Relaxed structures from a DFT study of vanadium (V, which isn't a vacancy) on Al's site in Y3Al5O12 (Ia-3d)

They can include metastable forms and reference structures, such as a clean host or a free molecule. Learned potentials proposed many of the starting structures, and made any amorphous part.

A periodic cell (Al19O48VY12, charge +1, atomic moments summing to 0.9 μB), relaxed in r2SCAN with forces of up to 0.21 eV/Å left:
80
Lattice="6.0052 6.0052 -6.0052 6.0052 6.0052 6.0052 6.0052 -6.0052 -6.0052" pbc="T T T"
O 11.64 0.614 -10.219
Al 10.513 0.001 -9.006
Al 9.014 3.003 -9.001
O 13.228 2.405 -8.642
O 9.388 1.215 -8.394
Al 12.01 3.008 -7.505
O 8.414 3.376 -7.214
O 7.797 -0.366 -6.605
O 6.609 -4.213 -6.379
O 11.414 1.782 -6.38
O 12.609 4.222 -6.364
Al 6.007 -5.998 -6.003
Al 9.017 -1.498 -6
Al 6.027 -0.013 -5.962
Y 9.016 1.501 -6.004
Al 9.014 4.509 -5.997
Y 15.023 4.504 -6.001
O 6.605 1.788 -5.643
O 10.231 -0.366 -5.396
O 7.798 5.644 -5.392
O 13.801 6.374 -5.405
O 8.417 -2.64 -4.787
O 14.418 2.631 -4.793
O 9.622 3.38 -4.779
Y 6.005 -3.003 -4.511
Al 6.005 3.001 -4.501
Y 12.04 2.957 -4.505
O 6.379 -0.613 -4.208
O 12.385 0.607 -4.216
O 11.681 5.395 -4.215
O 8.641 1.206 -3.617
O 15.393 4.793 -3.613
O 9.341 7.224 -3.617
O 4.792 2.397 -3.369
O 7.224 3.603 -3.366
O 13.226 8.394 -3.362
Al 8.993 -2.955 -2.987
Y 4.502 0.002 -3.003
Al 7.51 0.001 -3.003
Y 10.516 0.001 -2.999
Al 3.009 3.004 -3.006
Al 8.994 2.958 -3.016
Y 7.456 6.006 -3.003
V 10.507 6.006 -3.002
Y 13.575 6.002 -3.002
O 4.792 -2.395 -2.634
O 10.794 2.408 -2.639
O 13.228 3.616 -2.638
O 8.64 -1.203 -2.385
O 2.635 1.216 -2.398
O 9.341 4.79 -2.386
O 6.379 0.615 -1.797
O 5.636 5.395 -1.789
O 11.681 6.619 -1.787
Y 6.003 3.006 -1.497
Al 12.011 3.01 -1.504
Y 12.037 9.062 -1.492
O 8.415 2.643 -1.216
O 3.609 3.381 -1.221
O 9.62 8.632 -1.225
O 4.227 -0.362 -0.594
O 10.229 0.369 -0.604
O 7.797 6.37 -0.612
O 11.403 4.23 -0.377
Al 6.027 0.018 -0.044
Y 2.982 1.509 -0.049
Al 9.016 1.502 -0.003
Y 8.987 4.5 0.05
Al 6.007 6.001 0.001
Al 9.014 7.504 -0.004
O 5.398 1.779 0.379
O 6.609 4.215 0.376
O 11.413 10.232 0.38
O 10.233 6.37 0.596
O 9.612 2.627 1.224
Al 6.007 2.998 1.507
O 8.64 4.79 2.399
O 4.789 3.598 2.642
Al 7.51 6.006 3.003
O 6.38 5.402 4.219

A periodic cell (Al39O96VY24, charge +2), relaxed in r2SCAN:
160
Lattice="0 0 -12.0104 0 12.0104 0 12.0104 0 0" pbc="T T T"
Y 3.08 1.529 -12.006
Al 8.977 1.527 -11.985
Al 2.997 4.511 -12.009
Y 8.998 4.515 -12.007
O 5.399 1.789 -11.641
O 6.619 4.218 -11.644
O 0.595 7.798 -11.646
O 11.449 10.252 -11.631
O 7.798 0.365 -11.416
O 4.215 5.634 -11.403
O 10.229 6.37 -11.41
O 1.759 11.63 -11.45
O 9.643 2.625 -10.789
O 2.372 3.36 -10.81
O 8.4 8.639 -10.805
O 3.602 9.383 -10.797
Al 6.01 3.009 -10.508
Y 0.004 3.082 -10.482
Al 0.025 8.977 -10.484
Y 6.002 8.996 -10.502
O 11.63 0.561 -10.251
O 0.368 5.4 -10.222
O 6.373 6.611 -10.224
O 5.641 11.41 -10.229
O 3.359 1.2 -9.638
O 8.642 4.787 -9.616
O 2.625 7.229 -9.616
O 9.386 10.789 -9.644
O 7.229 2.394 -9.386
O 4.781 3.596 -9.385
O 10.797 8.409 -9.383
O 1.221 9.643 -9.387
Al 4.511 0.002 -9.013
Al 3.001 3.002 -9.009
Al 9.007 3.008 -9.003
Al 1.502 6.011 -9.002
Y 4.504 6.005 -9.004
Al 7.504 6.001 -9.009
Y 10.501 6.009 -8.995
Al 3.008 9.007 -9.003
Al 9.003 9.002 -9.007
Y 7.496 12.007 -8.999
Al 10.483 11.986 -8.977
Y 1.529 0.005 -8.929
O 1.2 2.373 -8.651
O 10.805 3.611 -8.639
O 4.789 8.41 -8.639
O 7.224 9.615 -8.642
O 9.383 1.214 -8.409
O 2.625 4.782 -8.415
O 8.639 7.221 -8.41
O 3.371 10.806 -8.4
O 5.634 0.608 -7.796
O 6.373 5.395 -7.795
O 0.366 6.62 -7.794
O 11.646 11.415 -7.798
Al 0.001 2.997 -7.5
Y 6.004 3.006 -7.506
Y 0.003 8.998 -7.496
Al 6.009 9.009 -7.505
O 3.595 2.626 -7.229
O 8.409 3.371 -7.221
O 2.394 8.642 -7.224
O 9.616 9.386 -7.229
O 1.789 0.369 -6.611
O 10.224 5.637 -6.61
O 4.216 6.374 -6.616
O 7.793 11.644 -6.619
O 11.41 1.782 -6.37
O 0.607 4.215 -6.377
O 6.616 7.795 -6.373
O 5.4 10.225 -6.374
Al 0 0 -6.005
Al 6.005 0 -6.005
Al 3.009 1.502 -6
Y 8.995 1.509 -6.009
Y 3.005 4.505 -6.007
Al 9.008 4.506 -6.001
Al 0 6.005 -6.005
Al 6.005 6.005 -6.005
Al 3.001 7.505 -6.01
Y 9.004 7.506 -6.004
Y 3.014 10.502 -6.002
Al 9.001 10.509 -6.011
O 6.61 1.787 -5.637
O 5.394 4.216 -5.637
O 11.403 7.796 -5.634
O 0.6 10.229 -5.641
O 4.217 0.367 -5.391
O 7.794 5.637 -5.395
O 1.786 6.374 -5.401
O 10.221 11.642 -5.4
O 2.394 2.625 -4.782
O 9.615 3.369 -4.787
O 3.6 8.64 -4.79
O 8.415 9.385 -4.782
Al 6.001 3.002 -4.506
Y 12.007 3.012 -4.515
Y 6.006 9.005 -4.505
Al 12.008 9.013 -4.511
O 0.364 0.595 -4.213
O 11.644 5.391 -4.217
O 5.637 6.616 -4.216
O 6.376 11.404 -4.215
O 8.639 1.205 -3.61
O 3.37 4.79 -3.601
O 9.385 7.228 -3.596
O 2.627 10.797 -3.602
O 4.786 2.396 -3.368
O 7.221 3.601 -3.371
O 1.205 8.4 -3.372
O 10.81 9.637 -3.36
Y 10.481 12.006 -3.081
Al 1.526 0.025 -3.034
Y 4.514 0.004 -3.012
Al 3.007 3.008 -3.004
Al 9.002 3.004 -3.008
Y 1.509 6.002 -3.015
Al 4.506 6.01 -3.002
Y 7.506 6.006 -3.006
Al 10.508 6 -3.009
Al 3.003 9.003 -3.008
Al 9.008 9.009 -3.002
Al 7.499 12.009 -2.997
O 10.789 2.368 -2.624
O 1.213 3.602 -2.628
O 7.229 8.415 -2.626
O 4.781 9.617 -2.625
O 2.624 1.221 -2.367
O 9.385 4.782 -2.394
O 3.368 7.224 -2.395
O 8.65 10.81 -2.373
O 6.369 0.601 -1.782
O 5.637 5.4 -1.787
O 11.642 6.611 -1.789
O 0.379 11.449 -1.76
Y 6.008 3.015 -1.509
Al 11.985 3.034 -1.527
Y 12.006 8.929 -1.529
Al 5.999 9.002 -1.502
O 8.408 2.628 -1.213
O 3.61 3.372 -1.205
O 9.638 8.65 -1.2
O 2.366 9.386 -1.222
O 10.251 0.381 -0.561
O 1.781 5.641 -0.601
O 7.795 6.377 -0.608
O 4.212 11.646 -0.595
O 0.561 1.759 -0.38
O 11.415 4.213 -0.365
O 5.391 7.793 -0.367
O 6.611 10.222 -0.369
V 0 0 0
Al 6.005 0 0
Al 0 6.005 0
Al 6.005 6.005 0
Y 3.012 7.496 -0.004
Al 9.013 7.5 -0.002
Al 3.033 10.484 -0.025
Y 8.929 10.482 -0.005

A periodic cell (Al39O96VY24, atomic moments summing to 1.9 μB), relaxed in r2SCAN with forces of up to 0.11 eV/Å left:
160
Lattice="0 0 -12.0104 0 12.0104 0 12.0104 0 0" pbc="T T T"
Y 3.015 1.51 -12.004
Y 9.011 4.512 -12.008
O 5.401 1.791 -11.641
O 6.609 4.221 -11.64
O 0.623 7.773 -11.64
O 11.336 10.127 -11.635
O 7.782 0.367 -11.395
O 4.22 5.638 -11.408
O 10.225 6.385 -11.401
O 1.859 11.633 -11.354
O 9.608 2.63 -10.799
O 2.417 3.382 -10.784
O 8.403 8.638 -10.792
O 3.624 9.361 -10.794
Y 0.015 3.022 -10.51
Al 6.005 3.007 -10.509
Y 6.007 9.002 -10.508
Al 12.007 8.965 -10.498
O 0.371 5.397 -10.219
O 6.374 6.611 -10.222
O 5.628 11.402 -10.225
O 11.635 0.654 -10.15
O 3.378 1.222 -9.6
O 8.639 4.79 -9.613
O 2.635 7.217 -9.61
O 9.378 10.797 -9.604
O 7.22 2.398 -9.378
O 4.796 3.613 -9.373
O 10.794 8.383 -9.356
O 1.211 9.604 -9.382
Y 1.506 0.009 -8.989
Al 3.01 3.008 -9.003
Al 9.007 3.002 -9.009
Al 1.504 6.002 -9.003
Y 4.505 6.005 -9.005
Al 7.506 6.004 -9.007
Y 10.508 6.004 -9.001
Al 3.002 9.004 -9.008
Al 9.007 9.006 -9.004
Al 4.504 12.009 -9.006
Y 7.5 12.006 -9.011
Al 10.496 12.008 -8.971
O 1.225 2.409 -8.633
O 10.794 3.606 -8.64
O 4.79 8.401 -8.635
O 7.22 9.612 -8.637
O 9.361 1.215 -8.388
O 2.638 4.793 -8.395
O 8.635 7.219 -8.398
O 3.37 10.793 -8.404
O 5.637 0.602 -7.792
O 6.375 5.401 -7.792
O 0.373 6.608 -7.79
O 11.643 11.394 -7.779
Al 0 3.004 -7.509
Y 6.007 3.006 -7.507
Y 0.004 9.008 -7.5
Al 6.006 9.006 -7.505
O 3.615 2.635 -7.218
O 8.402 3.376 -7.221
O 2.398 8.639 -7.22
O 9.612 9.378 -7.217
O 1.791 0.369 -6.611
O 10.223 5.637 -6.61
O 4.22 6.375 -6.61
O 7.791 11.64 -6.608
O 11.403 1.785 -6.383
O 0.603 4.218 -6.375
O 6.61 7.792 -6.374
O 5.4 10.222 -6.374
Al 0 0 -6.006
Al 6.006 0 -6.006
Al 3.008 1.502 -6.007
Y 9.002 1.505 -6.006
Y 3.006 4.504 -6.006
Al 9.008 4.506 -6.005
Al 0.001 6.005 -6.006
Al 6.006 6.005 -6.006
Al 3.004 7.506 -6.007
Y 9.005 7.507 -6.005
Y 3.009 10.506 -6.005
Al 9.003 10.508 -6.004
O 6.611 1.788 -5.637
O 5.401 4.219 -5.637
O 11.409 7.793 -5.636
O 0.609 10.226 -5.627
O 4.22 0.37 -5.403
O 7.793 5.635 -5.402
O 1.789 6.374 -5.401
O 10.22 11.641 -5.4
O 2.4 2.632 -4.794
O 9.614 3.373 -4.791
O 3.61 8.635 -4.791
O 8.396 9.376 -4.793
Al 6.006 3.004 -4.506
Y 12.008 3.003 -4.511
Al 0.001 9.006 -4.502
Y 6.005 9.005 -4.505
O 0.368 0.616 -4.232
O 11.64 5.403 -4.221
O 5.636 6.61 -4.22
O 6.374 11.408 -4.219
O 8.641 1.217 -3.607
O 3.377 4.792 -3.613
O 9.374 7.218 -3.617
O 2.649 10.795 -3.623
O 4.792 2.399 -3.374
O 7.221 3.61 -3.377
O 1.217 8.405 -3.371
O 10.787 9.601 -3.378
Al 1.514 0.002 -3.039
Y 4.512 0.005 -3.001
Al 7.507 0.002 -3.005
Al 3.004 3.005 -3.008
Al 9.009 3.007 -3.003
Y 1.504 6.006 -3.01
Al 4.505 6.007 -3.005
Y 7.506 6.006 -3.006
Al 10.508 6.008 -3.008
Al 3.005 9.008 -3.002
Al 9.001 9.002 -3.008
Y 10.504 12.002 -3.023
O 1.218 3.627 -2.655
O 10.801 2.406 -2.629
O 7.215 8.397 -2.639
O 4.792 9.612 -2.633
O 2.633 1.214 -2.408
O 9.377 4.794 -2.401
O 3.372 7.22 -2.398
O 8.633 10.788 -2.411
O 0.376 11.356 -1.861
O 6.383 0.609 -1.786
O 5.637 5.401 -1.79
O 11.641 6.613 -1.792
Al 0.005 3.046 -1.513
Y 6.004 3.009 -1.504
Al 6.007 9.004 -1.504
Y 11.996 8.988 -1.5
O 8.388 2.65 -1.218
O 3.609 3.373 -1.22
O 9.595 8.628 -1.228
O 2.403 9.38 -1.213
O 10.152 0.377 -0.658
O 1.787 5.625 -0.61
O 7.792 6.373 -0.604
O 4.229 11.643 -0.616
O 0.675 1.883 -0.376
O 11.39 4.237 -0.371
O 5.403 7.791 -0.372
O 6.61 10.22 -0.371
V 0 0 0
Al 6.006 0 -0.001
Al 8.972 1.515 -0.001
Al 3.008 4.503 -0.002
Al 0.001 6.005 0
Al 6.006 6.006 -0.001
Y 3.001 7.499 -0.003
Al 9.004 7.507 0.001
Al 3.039 10.496 0
Y 8.996 10.5 -0.008

A periodic cell (Al39O96VY24, charge -1, atomic moments summing to 2.7 μB), relaxed in r2SCAN:
160
Lattice="0 0 -12.0104 0 12.0104 0 12.0104 0 0" pbc="T T T"
Y 2.987 1.494 -11.998
Y 9.016 4.513 -12.006
Al 9.003 7.517 -12.008
Al 3.059 10.497 -11.997
O 5.399 1.791 -11.64
O 6.602 4.222 -11.637
O 0.638 7.766 -11.639
O 11.282 10.069 -11.626
O 7.766 0.372 -11.374
O 4.219 5.637 -11.413
O 10.225 6.396 -11.398
O 1.941 11.626 -11.282
O 9.584 2.631 -10.804
O 2.435 3.386 -10.772
O 8.401 8.64 -10.784
O 3.641 9.339 -10.794
Y 0.013 2.987 -10.517
Al 5.998 3.008 -10.507
Y 6.011 9.004 -10.508
Al 11.998 8.952 -10.497
O 0.37 5.399 -10.219
O 6.373 6.611 -10.221
O 5.615 11.397 -10.225
O 11.626 0.729 -10.069
O 3.386 1.239 -9.577
O 8.634 4.793 -9.613
O 2.636 7.212 -9.607
O 9.38 10.803 -9.584
O 7.212 2.403 -9.375
O 4.8 3.625 -9.367
O 1.207 9.583 -9.38
O 10.793 8.37 -9.34
Y 1.494 0.012 -9.024
Al 10.497 0.013 -8.952
Al 3.013 3.013 -8.998
Al 9.003 3 -9.009
Al 1.503 5.997 -9.003
Y 4.505 6.007 -9.007
Al 7.504 6.006 -9.005
Y 10.508 6 -9.004
Al 3.002 9.003 -9.01
Al 9.01 9.009 -9.003
Al 4.493 12.007 -9.003
Y 7.497 12.006 -9.017
O 1.239 2.435 -8.625
O 10.784 3.609 -8.64
O 4.792 8.395 -8.63
O 7.218 9.613 -8.634
O 9.339 1.217 -8.37
O 2.644 4.8 -8.386
O 8.631 7.218 -8.394
O 3.37 10.784 -8.401
O 5.638 0.597 -7.793
O 6.373 5.402 -7.791
O 0.373 6.602 -7.789
O 11.639 11.373 -7.767
Y 6.007 3.002 -7.506
Al 12.008 3.007 -7.517
Y 0.004 9.016 -7.497
Al 6.005 9.006 -7.503
O 3.625 2.644 -7.211
O 8.395 3.38 -7.219
O 2.398 8.633 -7.218
O 9.607 9.375 -7.212
O 1.791 0.37 -6.612
O 10.222 5.637 -6.611
O 4.22 6.373 -6.608
O 7.788 11.637 -6.602
O 11.398 1.785 -6.396
O 0.598 4.218 -6.374
O 6.608 7.791 -6.373
O 5.399 10.221 -6.373
Al 0 0 -6.005
Al 6.005 0 -6.005
Al 3.008 1.503 -6.013
Y 9.004 1.502 -6
Y 3.003 4.504 -6.004
Al 9.005 4.507 -6.006
Al 0 6.005 -6.005
Al 6.005 6.005 -6.005
Al 3.005 7.503 -6.004
Y 9.008 7.506 -6.007
Y 3.006 10.508 -6.011
Al 9.003 10.508 -5.998
O 6.611 1.789 -5.638
O 5.402 4.22 -5.637
O 11.413 7.792 -5.637
O 0.613 10.225 -5.615
O 4.222 0.373 -5.409
O 7.791 5.637 -5.403
O 1.789 6.373 -5.4
O 10.219 11.64 -5.399
O 2.404 2.635 -4.799
O 9.613 3.377 -4.793
O 3.616 8.63 -4.792
O 8.385 9.367 -4.8
Al 6.006 3.005 -4.507
Y 12.006 2.994 -4.514
Al 0.003 9.003 -4.494
Y 6.004 9.008 -4.505
O 0.372 0.637 -4.245
O 11.638 5.408 -4.222
O 5.638 6.608 -4.22
O 6.373 11.413 -4.218
O 8.641 1.226 -3.609
O 3.38 4.792 -3.616
O 9.366 7.211 -3.625
O 2.672 10.793 -3.641
O 4.793 2.398 -3.377
O 7.219 3.616 -3.381
O 1.226 8.401 -3.371
O 10.771 9.576 -3.387
Al 1.514 11.997 -3.059
Y 4.514 0.005 -2.994
Al 7.517 0.003 -3.008
Al 3.001 3.002 -3.008
Al 9.009 3.007 -3.001
Y 1.503 6.011 -3.007
Al 4.507 6.004 -3.005
Y 7.506 6.004 -3.003
Al 10.508 6.013 -3.008
Al 3.008 9.01 -3.002
Al 8.998 8.998 -3.013
Y 10.517 11.998 -2.987
O 1.217 3.64 -2.671
O 10.803 2.427 -2.631
O 7.211 8.385 -2.644
O 4.799 9.607 -2.635
O 2.631 1.207 -2.426
O 9.375 4.799 -2.404
O 3.377 7.218 -2.398
O 8.624 10.772 -2.434
O 0.385 11.281 -1.942
O 6.396 0.613 -1.786
O 5.638 5.399 -1.789
O 11.64 6.611 -1.792
Y 6 3.006 -1.503
Al 0.013 3.059 -1.514
Al 6.013 9.003 -1.503
Y 11.998 9.023 -1.494
O 8.37 2.671 -1.217
O 3.61 3.37 -1.226
O 9.576 8.624 -1.239
O 2.427 9.379 -1.207
O 10.07 0.385 -0.729
O 1.786 5.614 -0.613
O 7.792 6.373 -0.598
O 4.245 11.639 -0.637
O 0.729 1.941 -0.385
O 11.373 4.245 -0.372
O 5.409 7.788 -0.373
O 6.612 10.219 -0.371
V 0 0 0
Al 6.005 0 0
Al 8.952 1.514 -0.013
Al 3.008 4.494 -0.003
Al 0 6.005 0
Al 6.005 6.005 0
Y 2.995 7.497 -0.005
Y 9.024 10.517 -0.013

A periodic cell (Al39O96VY24, charge +1, atomic moments summing to 1 μB), relaxed in r2SCAN:
160
Lattice="0 0 -12.0104 0 12.0104 0 12.0104 0 0" pbc="T T T"
Y 3.052 1.516 -12.004
Al 8.977 1.521 -11.996
Y 9 4.512 -12.008
O 5.4 1.79 -11.641
O 6.613 4.219 -11.641
O 0.606 7.789 -11.643
O 11.41 10.208 -11.628
O 7.789 0.368 -11.405
O 4.217 5.634 -11.404
O 10.227 6.375 -11.406
O 1.804 11.629 -11.408
O 9.624 2.631 -10.792
O 2.389 3.369 -10.798
O 8.403 8.638 -10.799
O 3.612 9.373 -10.796
Al 6.007 3.008 -10.508
Y 0.005 3.052 -10.494
Al 0.015 8.977 -10.489
Y 6.004 8.997 -10.505
O 11.629 0.601 -10.206
O 0.368 5.4 -10.22
O 6.373 6.61 -10.223
O 5.636 11.405 -10.226
O 3.369 1.212 -9.62
O 8.641 4.79 -9.613
O 2.63 7.223 -9.614
O 9.379 10.792 -9.624
O 7.223 2.397 -9.381
O 4.787 3.605 -9.379
O 10.796 8.399 -9.374
O 1.218 9.624 -9.379
Y 1.516 0.006 -8.959
Al 4.508 0.001 -9.01
Al 3.005 3.005 -9.005
Al 9.005 3.006 -9.005
Al 1.502 6.007 -9.002
Y 4.504 6.005 -9.002
Al 7.505 6.003 -9.007
Y 10.504 6.007 -8.997
Al 3.006 9.006 -9.005
Al 9.005 9.005 -9.006
Y 7.498 12.008 -9
Al 10.489 11.996 -8.977
O 1.212 2.39 -8.641
O 10.799 3.607 -8.638
O 4.789 8.405 -8.637
O 7.221 9.613 -8.641
O 9.373 1.214 -8.398
O 2.631 4.788 -8.405
O 8.638 7.221 -8.405
O 3.372 10.799 -8.403
O 5.634 0.606 -7.794
O 6.374 5.399 -7.793
O 0.368 6.613 -7.792
O 11.643 11.405 -7.789
Al 0.001 3 -7.503
Y 6.005 3.007 -7.506
Y 0.002 9 -7.498
Al 6.007 9.008 -7.505
O 3.605 2.631 -7.223
O 8.405 3.373 -7.221
O 2.397 8.641 -7.221
O 9.614 9.381 -7.223
O 1.79 0.369 -6.61
O 10.223 5.637 -6.609
O 4.217 6.375 -6.612
O 7.792 11.641 -6.613
O 11.405 1.784 -6.375
O 0.606 4.217 -6.377
O 6.612 7.793 -6.374
O 5.401 10.223 -6.374
Al 0 0 -6.005
Al 6.005 0 -6.005
Al 3.008 1.503 -6.003
Y 8.997 1.506 -6.007
Y 3.007 4.504 -6.005
Al 9.007 4.505 -6.003
Al 0 6.005 -6.005
Al 6.005 6.005 -6.005
Al 3.002 7.505 -6.007
Y 9.003 7.506 -6.005
Y 3.013 10.505 -6.004
Al 9.002 10.508 -6.007
O 6.609 1.787 -5.637
O 5.398 4.217 -5.636
O 11.404 7.794 -5.634
O 0.605 10.227 -5.636
O 4.219 0.369 -5.397
O 7.793 5.636 -5.399
O 1.787 6.374 -5.401
O 10.22 11.642 -5.4
O 2.396 2.63 -4.787
O 9.613 3.37 -4.789
O 3.605 8.638 -4.79
O 8.405 9.379 -4.788
Al 6.003 3.002 -4.505
Y 12.008 3.01 -4.513
Al -0.001 9.011 -4.508
Y 6.005 9.003 -4.504
O 0.368 0.606 -4.221
O 11.642 5.397 -4.219
O 5.636 6.612 -4.217
O 6.376 11.404 -4.217
O 8.638 1.211 -3.607
O 3.373 4.79 -3.606
O 9.379 7.223 -3.605
O 2.637 10.796 -3.612
O 4.789 2.397 -3.369
O 7.221 3.605 -3.373
O 1.211 8.403 -3.372
O 10.798 9.62 -3.369
Y 10.494 12.005 -3.052
Al 1.521 0.015 -3.033
Y 4.512 0.003 -3.01
Al 7.503 -0.001 -3
Al 3.005 3.006 -3.005
Al 9.004 3.005 -3.005
Y 1.506 6.003 -3.014
Al 4.505 6.007 -3.002
Y 7.506 6.005 -3.008
Al 10.508 6.003 -3.008
Al 3.005 9.005 -3.006
Al 9.005 9.005 -3.005
O 10.792 2.387 -2.631
O 1.214 3.612 -2.637
O 7.223 8.405 -2.631
O 4.787 9.614 -2.629
O 2.631 1.218 -2.386
O 9.38 4.787 -2.397
O 3.369 7.221 -2.397
O 8.641 10.799 -2.39
O 6.374 0.605 -1.784
O 5.637 5.401 -1.787
O 11.642 6.61 -1.79
O 0.381 11.41 -1.804
Y 6.007 3.014 -1.506
Al 11.995 3.033 -1.521
Al 6.003 9.002 -1.503
Y 12.005 8.959 -1.517
O 8.398 2.637 -1.214
O 3.607 3.372 -1.211
O 9.621 8.641 -1.212
O 2.386 9.379 -1.218
O 10.206 0.382 -0.602
O 1.784 5.636 -0.605
O 7.794 6.376 -0.606
O 4.221 11.642 -0.605
O 0.6 1.802 -0.383
O 11.405 4.221 -0.368
O 5.397 7.791 -0.369
O 6.61 10.22 -0.369
V 0 0 0
Al 6.005 0 0
Al 3 4.508 0.001
Al 0 6.005 0
Al 6.005 6.005 0
Y 3.01 7.498 -0.003
Al 9.01 7.503 -0.001
Al 3.033 10.489 -0.015
Y 8.958 10.494 -0.006

A periodic cell (Al19O48VY12, charge +2), relaxed in HSE06 with forces of up to 0.16 eV/Å left:
80
Lattice="6.0052 6.0052 -6.0052 6.0052 6.0052 6.0052 6.0052 -6.0052 -6.0052" pbc="T T T"
O 11.64 0.549 -10.262
Al 10.486 -0.024 -8.982
O 13.216 2.384 -8.65
O 9.38 1.213 -8.412
Al 12.009 2.992 -7.502
O 8.384 3.371 -7.226
O 7.794 -0.355 -6.613
O 6.557 -4.254 -6.378
O 11.406 1.787 -6.362
O 12.62 4.211 -6.375
Al 8.998 -1.495 -6.01
Al 6.006 0 -6.007
Y 9.011 1.497 -6.013
Al 9.036 4.481 -6.031
Y 14.934 4.476 -6.013
O 6.598 1.798 -5.648
O 7.757 5.634 -5.456
O 10.218 -0.367 -5.398
O 13.809 6.365 -5.415
O 8.391 -2.642 -4.802
O 14.405 2.631 -4.798
O 9.607 3.373 -4.796
Y 6.013 -2.922 -4.478
Al 6.031 2.976 -4.482
Y 12.007 3.006 -4.509
O 6.375 -0.608 -4.213
O 12.372 0.592 -4.21
O 11.657 5.4 -4.22
O 8.637 1.21 -3.615
O 15.381 4.787 -3.63
O 9.37 7.21 -3.623
O 4.795 2.405 -3.375
O 7.226 3.629 -3.372
O 13.221 8.398 -3.377
Y 10.483 -0.006 -3.084
Al 3.004 -3.002 -3.005
Y 4.509 0.006 -3.006
Al 7.502 0.004 -2.994
Al 3.004 3.003 -3.004
Al 9.009 3.003 -3.004
Al 10.517 6.002 -3.015
Y 13.508 6.001 -3.002
Y 7.537 6.011 -2.923
O 4.798 -2.392 -2.632
O 10.793 2.377 -2.637
O 13.223 3.601 -2.633
O 8.648 -1.204 -2.386
O 2.637 1.219 -2.379
O 9.382 4.796 -2.394
O 6.362 0.606 -1.789
O 5.647 5.414 -1.8
O 11.643 6.614 -1.796
Y 6.013 3.001 -1.5
Al 11.988 3.029 -1.526
Y 12.007 8.928 -1.532
O 8.411 2.632 -1.213
O 3.614 3.375 -1.211
O 9.628 8.648 -1.206
O 4.209 -0.359 -0.594
O 10.259 0.371 -0.553
O 7.801 6.373 -0.611
O 11.42 4.208 -0.361
V 0.001 -0.001 -0.001
Al 6.006 0 -0.002
Y 3.083 1.529 0.004
Al 8.982 1.525 0.022
Y 9.007 4.508 0.004
Al 6.007 6.005 -0.001
Al 9.02 7.501 0.002
O 5.398 1.795 0.365
O 6.613 4.218 0.353
O 11.462 10.259 0.37
O 10.224 6.361 0.605
O 9.636 2.635 1.217
Al 6.01 3.014 1.493
O 8.639 4.793 2.403
O 4.803 3.621 2.641
Al 3.005 3.003 3.001
Al 7.531 6.029 2.974
O 6.378 5.454 4.251

A periodic cell (Al19O48VY12, charge +1, net moment 1 μB), relaxed in HSE06:
80
Lattice="6.0052 6.0052 -6.0052 6.0052 6.0052 6.0052 6.0052 -6.0052 -6.0052" pbc="T T T"
O 11.637 0.59 -10.219
Al 10.493 -0.014 -8.987
O 13.222 2.395 -8.645
O 9.371 1.21 -8.404
Al 12.01 2.997 -7.505
O 8.395 3.369 -7.224
O 7.795 -0.363 -6.613
O 6.597 -4.208 -6.379
O 11.407 1.787 -6.371
O 12.62 4.211 -6.372
Al 9.004 -1.498 -6.009
Al 6.007 0 -6.007
Y 9.007 1.5 -6.012
Al 9.032 4.487 -6.022
Y 14.972 4.49 -6.015
O 6.609 1.789 -5.644
O 10.218 -0.365 -5.399
O 7.797 5.63 -5.422
O 13.802 6.369 -5.406
O 8.403 -2.637 -4.797
O 14.409 2.635 -4.798
O 9.615 3.366 -4.797
Y 6.015 -2.958 -4.491
Al 6.02 2.98 -4.489
Y 12.006 3 -4.509
O 6.372 -0.607 -4.213
O 12.375 0.601 -4.217
O 11.649 5.401 -4.22
O 8.642 1.209 -3.609
O 15.381 4.788 -3.618
O 9.373 7.214 -3.613
O 4.797 2.396 -3.366
O 7.223 3.617 -3.371
O 13.22 8.402 -3.372
Al 3.004 -3.002 -3.004
Y 4.508 0.006 -3.001
Al 7.505 0.002 -2.998
Y 10.498 -0.008 -3.049
Al 3.004 3.003 -3.004
Al 9.009 3.003 -3.004
Y 7.519 6.014 -2.961
Al 10.514 6.004 -3.01
Y 13.513 6 -3.007
O 4.798 -2.396 -2.636
O 10.796 2.389 -2.638
O 13.221 3.609 -2.643
O 8.646 -1.208 -2.395
O 2.638 1.217 -2.391
O 9.376 4.797 -2.399
O 6.37 0.605 -1.789
O 5.643 5.404 -1.792
O 11.647 6.612 -1.796
Y 6.012 3.005 -1.502
Al 11.998 3.026 -1.52
Y 12.003 8.964 -1.515
O 8.404 2.64 -1.211
O 3.609 3.37 -1.211
O 9.616 8.642 -1.212
O 4.216 -0.363 -0.602
O 10.222 0.376 -0.587
O 7.801 6.369 -0.61
O 11.41 4.217 -0.365
V 0.001 0 -0.002
Al 6.007 0 -0.002
Y 3.046 1.515 0.006
Al 8.986 1.52 0.013
Y 9.012 4.505 0.004
Al 6.006 6.005 -0.002
Al 9.015 7.503 0
O 5.399 1.795 0.363
O 6.611 4.218 0.361
O 11.421 10.214 0.371
O 10.224 6.368 0.604
O 9.623 2.637 1.215
Al 6.008 3.009 1.496
O 8.647 4.795 2.396
O 4.797 3.61 2.636
Al 3.004 3.003 3.001
Al 7.525 6.019 2.978
O 6.381 5.416 4.21
